Calculated properties

compound, space group, case, method, remark, result, experiment
rhombohedral ordered Hf₀.₇₅Zr₀.₂₅C, R3̄m, -0.75% strain applied along the [0001] axis, DFT (PBE), -, electronic density of states near the Fermi level (within about 0.2 eV) 0.141 states/eV per atom; E_strain 0.949 meV per atom; uniaxial stress (tension positive) -3.038 GPa, -
monoclinic ordered Sn₀.₂₅Ge₀.₇₅O₂, P2, +1% strain applied along the [001] axis, DFT (PBEsol), -, cell length a 4.427 Å; unit-cell edge length b 5.431 Å; c 4.961 Å; density 6.470 g cm⁻³; average nearest-neighbor distance 1.890 Å; smallest first-neighbour distance of oxygen 1.860 Å, -
rhombohedral Ti₃WHfC₅, R3m, +2% strain applied along the [0001] axis, DFT (PBEsol), -, mean transverse strain ε_trans -0.454 %, -
Cu2AgSn2, P3m1, -, RPBE, -, enthalpy of formation 0.1 eV per atom, -
rhombohedral Y₄Te₂Se, R3̄m, -, DFT (r2SCAN), -, electronic density of states near the Fermi level (within about 0.2 eV) 0.842 states/eV per atom, -
monoclinic ordered Zr₀.₅Ti₀.₅Ge, P2/m, -, optB86b-vdW, -, enthalpy of formation -0.6 eV per atom, -
trigonal Bi₂Mg₂Sr, P3̄m1, +2.4% strain applied along the [112̄0] axis, DFT (PBEsol), -, mean transverse strain ε_trans -0.612 %, -
cubic WS₃, Pm3̄m, -, GFN1-xTB (tight binding), -, electronic density of states near the Fermi level (within about 0.2 eV) 0.406 states/eV per atom; average vF 2.751 10⁵ m/s; E − E(P6/mmm) -3.30 meV per atom, -
GaAlP2, R3m, "-3.6% biaxial strain in the (0001) plane, other dimensions held", GFN1-xTB (tight binding), -, E_strain 33.41 meV per atom; mean in-plane stress σ∥ (positive = tensile) -7.442 GPa, -
orthorhombic NbZr₃N₄, Imma, -, DFT (PBE), -, V/N 12 Å³ per atom, -
wurtzite CdS, -, "(0001) in-plane biaxial strain of -2.4%, no out-of-plane cell relaxation", DFT (PBE), without LO-TO splitting, maximum zone-center phonon frequency (no LO-TO splitting) 301 cm-1, "CdS (F-43m): highest zone-centre phonon = 246 cm⁻¹ (film, 4.1 nm, 100 K, in situ resonant Raman)"
2H-CrSe₂, -, (0001) plane strained biaxially by +2%, rev-vdW-DF2, -, calculated direct band gap 0.648 eV, "CrSe2 (1H (trigonal prismatic) monolayer, P63/mmc): band gap = 0.75 eV (monolayer, film, nanostructure, scanning tunneling spectroscopy)"
Na2SiO3, Cmc21, "+2.4% biaxial strain in the (010) plane, other dimensions held", DFT (PBEsol), doubtful, harmonic mean of the directional hole effective masses 3.280 m₀, -
NaLiTaNbO6, R3, -0.75% biaxial strain in the (0001) plane, vdW-DF-cx, -, V/N 11 Å³ per atom, -
tetragonal Cu₃NiRu, I4mm, (110) plane strained biaxially by -2.4%, DFT (LDA), -, electronic density of states near the Fermi level (within about 0.2 eV) 1.004 states/eV per atom, -
hcp Co, P63/mmc, -, DFT (r2SCAN), -, V/N 11 Å³ per atom, volume = 11.08 Å³/atom (diffraction)